When KTa0.5Nb0.5O3 (alloy) is measured, the band gap is 3.6 eV.
Q: What does HSE06@PBE give for K2TaNbO6 (Fm-3m)?
A: The theoretical E_gap is 3.7 eV.

Task: estimate the PBE+D3 result for Ga4SeS3 (P3m1) (ε_biax = +0.8% in the (0001) plane).
Answer: theoretical E_gap 1.1 eV

Task: estimate the PBE0@PBE result for Ga2AlP3 (P3m1) (-0.5% biaxial strain in the (11-20) plane).
Answer: theoretical E_gap 2.9 eV

Q: What does DFT-PBE give for Mg3Hg3Se5S (Cm) (ε_biax = +1.5% in the (001) plane)?
A: The theoretical E_gap is 0.3 eV.

Task: estimate the DFT-PBE result for cubic KBH4 (F-43m) (uniaxial [110] strain of -2%).
Answer: theoretical E_gap 6.1 eV

In experiments on unstrained LaRhSi3 (I4mm), the band gap is 0 eV (a metal, no gap).
Task: estimate the DFT-PBE result for LaRhSi3 (I4mm) ([100]–[001] shear strain: +3.6%).
Answer: theoretical E_gap 0.0 eV

Q: What does DFT-r2SCAN give for CrReO6 (P4/mmm)?
A: The theoretical E_gap is 0.0 eV.

Q: What does DFT (LDA) give for HfZr2NbSi4 (Pmmm)?
A: The theoretical E_gap is 0.0 eV.